Q: What does DFT-PBEsol give for Sn2Pb3Se6 in No. 5?
A: The volume is 28.7 Å³/atom.

Q: What does DFT-PBEsol give for CaLaNi2Si4 in No. 38 (biaxially strained by +3% in the (100) plane)?
A: The lowest optical phonon at the zone centre (negative if imaginary) is 103.8 cm⁻¹.

Task: estimate the r²SCAN+D3(BJ) result for Hf3Te2SeH3I3 in No. 8.
Answer: energy of formation -1.03 eV/atom

Q: What does GW (G₀W₀@HSE06) give for CaAg2GeS4 in I222 (+1.5% uniaxial strain along [100], other dimensions held)?
A: The calculated band gap is 1.65 eV.

Task: estimate the mTASK result for calcium dioxide in No. 33.
Answer: calculated band gap 5.50 eV

Task: estimate the DFT-HSE06 result for AgCa2GaSe4 in I-42m.
Answer: energy of formation -1.23 eV/atom

Task: estimate the MACE-MPA-0 (machine-learned potential) result for Ca6S5Se in C2/m (-2% uniaxial strain along [100]).
Answer: energy relative to the unstrained cell 2.591 meV/atom and uniaxial stress, positive in tension -1.724 GPa

Task: estimate the DFT-r2SCAN result for silicon(IV) sulfide in No. 154 (at p = 1.5 GPa).
Answer: volume 20.9 Å³/atom
When SiS2 (I-42d) at ambient pressure is measured, the volume is 21.34 Å³/atom (diffraction).